Compound, Symmetry, Functional, G [GPa], Young's modulus [GPa], Poisson ratio, Calculated density [g cm⁻³], Bulk modulus [GPa], A^U, expt.
Ir1 Mg6 Pt2, "P-3m1, #164", DFT-r2SCAN, 30.3, 81.3, 0.34, 8.01, 85.9, 5.8, -
YSc2MgC, P4/mmm, DFT-r2SCAN, 60.9, 146, 0.20, 3.36, 80.7, 0.10, -
Mg2PtGe2, C2/m, DFT-r2SCAN, 28.2, 76.5, 0.36, 7.10, 88.9, 2.4, -
Al1 Ge1 V6, "Pm-3, #200", DFT-r2SCAN, 56.4, 153, 0.36, 6.24, 184, 0.65, -
CeCu2In, Fm-3m, DFT-r2SCAN, 37.7, 97.7, 0.30, 8.28, 79.5, 0.07, "bulk modulus = 97 GPa (295 K, powder X-ray diffraction under pressure)"
F3 Mg1 Tl1, "Pm-3m, #221", DFT-r2SCAN, 42.3, 108, 0.28, 6.98, 80.4, 0.10, -
Sc4N, C2/c, DFT-r2SCAN, 38.3, 98.4, 0.29, 3.25, 76.7, 2.5, -
Ga1 N2 Zr3, "P63/mmc, #194", DFT-r2SCAN, 114, 282, 0.24, 6.99, 181, 0.06, -